CuAs7PS7Cl (P21/c): theory against experiment

Volume. Calculations give 25.16 Å³/atom with r2SCAN+rVV10. Measurements give 24.95 Å³/atom (123 K, diffraction).